DFT results

| Compound | Space group | System | Functional | Remark | Result | experimental value |
|---|---|---|---|---|---|---|
| stannite Cu2HgGeS4 | - | - | PBEsol+D3 | - | calculated band-gap energy 0.00 eV | Cu2HgGeS4 (high-temperature orthorhombic, Pmn21): band gap 1.6 eV |
| Ti2PtNiCu2Al2 | P-4m2 | - | r²SCAN | - | formation energy from the elements -0.64 eV per atom | - |
| cesium rubidium fluoride CsRbF2 | P4/mmm | - | PBEsol | - | lowest optical phonon frequency at Γ (imaginary shown as negative) 15.74 cm^-1; average high-frequency dielectric constant 2.571; n_avg (long-wavelength limit, mean over directions) 1.603; ne − no -0.013 | - |
| cesium potassium gold chloride CsK3AuCl3 | Pm-3m | -3% isotropic strain within the (111) plane | HISS+SOC | - | calculated minimum direct energy gap 4.510 eV | - |
| Li3VS3Se | R3m | - | r²SCAN+SOC | - | formation energy from the elements -1.24 eV per atom | - |
| molybdenum niobium nitride Mo3NbN4 | I4/mmm | - | r²SCAN | - | density of electronic states g(E) within roughly 0.2 eV on either side of the Fermi level 0.687 states/eV per atom | - |
| cesium vanadium telluride CsVTe2 | C2/c | - | LDA | doubtful: it includes the strain energy of another functional's geometry | formation energy from the elements -0.54 eV per atom | - |
| NbSi3CGe3 | R3m | - | PET-OMat-S (machine-learned potential) | - | bulk modulus K 90 GPa | - |
| Ti2CoIr2CuGa2 | P-4m2 | - | MACE-MPA-0 (machine-learned potential) | without LO-TO splitting | highest-frequency Γ mode without LO–TO splitting 272 cm^-1 | - |
| antiperovskite Ca3SnO | - | - | rev-vdW-DF2 | - | lowest optical phonon frequency at Γ (imaginary shown as negative) 114.1 cm^-1 | - |
| Cd4ZnSe5 | I-4m2 | - | Stillinger-Weber (force field) | - | cell volume per atom 26.6 A^3/atom | - |
| Hf3C2N | I4/mmm | - | HSE06 | without LO-TO splitting | highest-frequency Γ mode without LO–TO splitting 646 cm^-1 | - |
| strontium magnesium cobalt silicide SrMgCo2Si2 | P-3m1 | - | r²SCAN | - | density 4.586 g/cm3; average nearest-neighbor distance 2.493 Å; a 4.077 Å; cell length c 7.192 Å; avg. NN distance at the Co site (7 neighbors) 2.439 Å | - |
| beryllium mercury sulfide BeHg3S4 | I-42m | +1% biaxial (001) strain at constant perpendicular cell length | r²SCAN | without LO-TO splitting | highest-frequency Γ mode without LO–TO splitting 470 cm^-1 | - |
| potassium mercury tin selenide K2HgSnSe4 | I-42m | - | r²SCANh | - | cell volume per atom 29.0 A^3/atom | volume 28.27 Å³/atom (diffraction) |
| potassium tin chloride K2SnCl6 | P-3m1 | - | PBEsol | - | cell volume per atom 28.4 A^3/atom | K2SnCl6 (P4/mnc): volume 27.61 Å³/atom (diffraction) |
| HfRuI2Br4 | C2/m | - | LDA | - | me* 0.56 m_0 | - |
| intermetallic MoPt2Au2 | P-3m1 | - | rev-vdW-DF2 | - | cell volume per atom 16.3 A^3/atom | - |
| InAlAsBi | P2221 | lattice parameters set to InAlAsSb values | PBEsol | - | calculated band-gap energy 0.00 eV | - |
| ytterbium indium antimonide YbIn2Sb2 | P-3m1 | - | rVV10 | doubtful: it relaxed to a cell whose proportions differ from the given one's by over 8% | density of electronic states g(E) within roughly 0.2 eV on either side of the Fermi level 0.595 states/eV per atom | - |
| Ba2GeSiN4 | I-4 | - | PBEsol | - | lowest optical phonon frequency at Γ (imaginary shown as negative) 109.1 cm^-1; average high-frequency dielectric constant 6.283; n_avg (long-wavelength limit, mean over directions) 2.507; ne − no -0.119 | - |
| NiAs-type AlP | - | under 2 GPa | MACE-MPA-0 (machine-learned potential) | - | cell volume per atom 15.9 A^3/atom | - |
| cadmium zinc tin selenide CdZnSnSe4 | I-4 | - | PET-MAD-S 1.6 (machine-learned potential) | - | formation energy from the elements -0.64 eV per atom | - |
| Sr2Hf3O8 | C2/m | at 3 GPa | G0W0+BSE | - | binding energy Eb of the lowest-energy direct exciton 0.925 eV; photon energy of the first optically allowed exciton resonance 6.063 eV; n_BSE(589 nm) 1.935 | - |
| HfZrTi2Nb2N6 | Amm2 | - | PBEsol | doubtful: it relaxed to a cell whose proportions differ from the given one's by over 8% | density of electronic states g(E) within roughly 0.4 eV on either side of the Fermi level 0.426 states/eV per atom; highest Gamma-point phonon wavenumber of the calculated cell 634.4 cm^-1; ZrTiNbN3–HfTiNbN3 mixing energy (I4mm endmembers as reference) 0.443 meV atom⁻¹ | - |
| Cd3Be2Se2Te3 | R3m | - | PBEsol | - | cell volume per atom 26.9 A^3/atom | - |
| SnGe3C2 | P3m1 | - | PBEsol | - | bulk modulus K 99 GPa | - |
| GaAlNP | P3m1 | - | MACE-MPA-0+D3(BJ) (machine-learned potential) | - | formation energy from the elements -0.49 eV per atom | - |
| Al4P3As | P3m1 | - | rev-vdW-DF2 | - | calculated band-gap energy 1.76 eV | - |
| BaZnTe2O7 | Ama2 | -3% biaxial (001) strain at constant perpendicular cell length | HSE06 | - | calculated band-gap energy 3.86 eV | - |
| magnesium scandium selenide MgSc2Se | R-3m | - | PBEsol | - | Debye temperature derived from elastic moduli 342.1 K | - |
| silver tin lead bromide Ag2SnPbBr6 | Cm | -1% isotropic strain within the (001) plane | SevenNet-0 (machine-learned potential) | - | cell volume per atom 37.9 A^3/atom | - |